CrOs$_3$ (space group Pmmn, no. 59) by HSE06 → theoretical band gap 0.00 eV
TiW$_2$AlC$_2$ (space group P6$_3$/mmc, no. 194), (0001) biaxial strain, ε = +1.5% by SCAN+rVV10 → theoretical band gap 0.00 eV
chalcopyrite ZnSnP$_2$, (001) biaxial strain, ε = -2% by B3LYP → theoretical band gap 1.96 eV [measured: ZnSnP2 (chalcopyrite, I-42d): band gap 1.45 eV (300 K, direct, undoped)]
In$_2$Al$_4$As$_5$Bi (space group P3m1, no. 156) by r2SCAN+D3(BJ) → theoretical band gap 0.24 eV
Pb$_2$Sn$_2$MgS$_5$ (space group R3m, no. 160), pressure: 6 GPa by HSE06 → theoretical band gap 0.00 eV
NbMo2O8 (space group C2/m) by HSE06 → theoretical band gap 0.00 eV
CsAlTe$_2$ (space group Immm, no. 71), pressure: 8 GPa by HSE06 → theoretical band gap 1.75 eV
WMoSe4 (space group Amm2) by HSE06+D3 → theoretical band gap 1.50 eV [measured: Mo0.5W0.5Se2 (monolayer, P63/mmc): optical gap 1.57 eV (monolayer, 300 K, photoluminescence)]
CoAg4Cu3 (space group Pm) by HSE06 → theoretical band gap 0.00 eV
Ba2ScFeO6 (space group P4/mmm), spins parallel by BLYP → theoretical band gap 0.00 eV
C$_6$H$_9$N$_3$S$_2$ (space group P2$_1$, no. 4), (001) biaxial strain, ε = -2.4% by HSE12 → theoretical band gap 3.13 eV
BaSrCl4 (space group P4/mmm), +0.8% biaxial strain in the (110) plane by HSE06 → theoretical band gap 6.38 eV